First-principles data

r2SCAN+rVV10 run on GaInSeTe, neutral Se on the Te site (Se_{Te}) in a sheet, 36 atoms/cell finished: theoretical widest band gap in the vicinity of the Fermi level = 0.917 eV, theoretical highest occupied to lowest unoccupied eigenvalue gap = 0.917 eV
HSEsol run on aluminum nitride (F-43m), As at the N position (As_{N}), on 1 of 16 sublattice sites finished: theoretical widest band gap in the vicinity of the Fermi level = 2.418 eV, theoretical highest occupied to lowest unoccupied eigenvalue gap = 2.418 eV; vs measured: undoped AlN (zincblende, F-43m): band gap 5.34 eV
HSE06@PBE run on LaYO3 (P-3m1), N substituting for O (next to 4 Y), 1 in 18 finished: theoretical widest band gap in the vicinity of the Fermi level = 3.535 eV, theoretical highest occupied to lowest unoccupied eigenvalue gap = 1.601 eV, M_tot per cell = 1 μ_B, maximum local spin moment = 0.215 μ_B
HSE06@PBE run on β-aluminum fluoride finished: theoretical widest band gap in the vicinity of the Fermi level = 9.704 eV, theoretical highest occupied to lowest unoccupied eigenvalue gap = 9.704 eV; vs measured: AlF3 (R-3c): band gap 11.0 eV (approximate value)
HSE06 run on willemite-II Si3N4 (I-43d) finished: theoretical widest band gap in the vicinity of the Fermi level = 5.509 eV, theoretical highest occupied to lowest unoccupied eigenvalue gap = 5.509 eV; vs measured: Si3N4 (amorphous): band gap 5.0 eV (approximate value)
HSE06 run on chalcopyrite copper indium diselenide finished: theoretical widest band gap in the vicinity of the Fermi level = 0.781 eV, theoretical highest occupied to lowest unoccupied eigenvalue gap = 0.781 eV; vs measured: band gap 1.01 eV (tetragonal, direct)
PW91 run on GaInO8Sc2Zn2 (Cm), neutral vacant Sc site (Va_{Sc}) (site 1 of 2), 28 atoms/cell finished: theoretical widest band gap in the vicinity of the Fermi level = 1.513 eV, theoretical highest occupied to lowest unoccupied eigenvalue gap = 0.000 eV
HSE06 run on Ga2N3Sc (P63mc) finished: theoretical widest band gap in the vicinity of the Fermi level = 3.252 eV, theoretical highest occupied to lowest unoccupied eigenvalue gap = 3.252 eV
WC run on InGaAl2N4 (Pm), C substituting for N (next to 3 Al and 1 Ga), 25% C (remark: doubtful) finished: theoretical widest band gap in the vicinity of the Fermi level = 0.752 eV
LDA run on GeN8Si3Zn4 (P1) finished: theoretical widest band gap in the vicinity of the Fermi level = 3.382 eV, theoretical highest occupied to lowest unoccupied eigenvalue gap = 3.382 eV
PBE+D3(BJ) run on Ge3N4 (I-43d), C substituting for N, 1 in 16 finished: theoretical widest band gap in the vicinity of the Fermi level = 1.048 eV, theoretical highest occupied to lowest unoccupied eigenvalue gap = 1.048 eV
PBE+D3(BJ) run on CdF6Sn (R-3) finished: theoretical widest band gap in the vicinity of the Fermi level = 3.967 eV, theoretical highest occupied to lowest unoccupied eigenvalue gap = 3.967 eV
HSE06 run on AlN2Sc (P3m1) finished: theoretical widest band gap in the vicinity of the Fermi level = 4.555 eV, theoretical highest occupied to lowest unoccupied eigenvalue gap = 4.555 eV
GGA-PBE run on Ge3O8Si (C2/m) finished: theoretical widest band gap in the vicinity of the Fermi level = 2.236 eV, theoretical highest occupied to lowest unoccupied eigenvalue gap = 2.236 eV
LDA run on InN3ScY (I4mm) finished: theoretical widest band gap in the vicinity of the Fermi level = 0.533 eV, theoretical highest occupied to lowest unoccupied eigenvalue gap = 0.533 eV
HSEsol run on AlGa3P4 (Amm2) finished: theoretical widest band gap in the vicinity of the Fermi level = 2.186 eV, theoretical highest occupied to lowest unoccupied eigenvalue gap = 2.186 eV
HSE06 run on Cl3Cr2F3, Co at the Cr position (Co_{Cr}) in a sheet, 25% Co-doped (remark: doubtful) finished: theoretical widest band gap in the vicinity of the Fermi level = 1.504 eV
HSE06@PBE run on defect chalcopyrite HgGa2S4 (I-4), Cd substituting for Hg, 1 in 5 finished: theoretical widest band gap in the vicinity of the Fermi level = 2.720 eV, theoretical highest occupied to lowest unoccupied eigenvalue gap = 2.720 eV; vs measured: undoped HgGa2S4 (I-4): band gap 2.84 eV (300 K, same data interpreted as direct gap, unpolarized, optical measurements)
r²SCAN run on KPt2S3 (R-3m), P substituting for S, 1 in 12 (remark: doubtful: the moment doesn't fit the electron count, so bands are partly filled on this k-mesh) finished: theoretical widest band gap in the vicinity of the Fermi level = 0.247 eV, theoretical highest occupied to lowest unoccupied eigenvalue gap = 0.000 eV
HSE06 run on GeO4Sn (Pnc2) finished: theoretical widest band gap in the vicinity of the Fermi level = 3.129 eV, theoretical highest occupied to lowest unoccupied eigenvalue gap = 3.129 eV
HSEsol run on phoenicochroite (CrO5Pb2) finished: theoretical widest band gap in the vicinity of the Fermi level = 2.802 eV, theoretical highest occupied to lowest unoccupied eigenvalue gap = 2.802 eV; vs measured: CrO5Pb2 (C2/m): band gap 2.4 eV (film, spectral photoconductivity)
PBE0@PBE run on Ba2O6PbZr (Fm-3m) finished: theoretical widest band gap in the vicinity of the Fermi level = 4.665 eV, theoretical highest occupied to lowest unoccupied eigenvalue gap = 4.665 eV
HSE06 run on hafnium titanate (I-4m2) finished: theoretical widest band gap in the vicinity of the Fermi level = 3.791 eV, theoretical highest occupied to lowest unoccupied eigenvalue gap = 3.791 eV; vs measured: HfTiO4 (orthorhombic, Pbcn): optical gap 3.42 eV (nanostructure, nanocrystalline sputtered film, allowed indirect transition, optical transmission)
HSE06@PBE run on InGaSSe, As substituting for S in a sheet, 1 in 9 finished: theoretical widest band gap in the vicinity of the Fermi level = 1.330 eV, theoretical highest occupied to lowest unoccupied eigenvalue gap = 0.817 eV, maximum local spin moment = 0.191 μ_B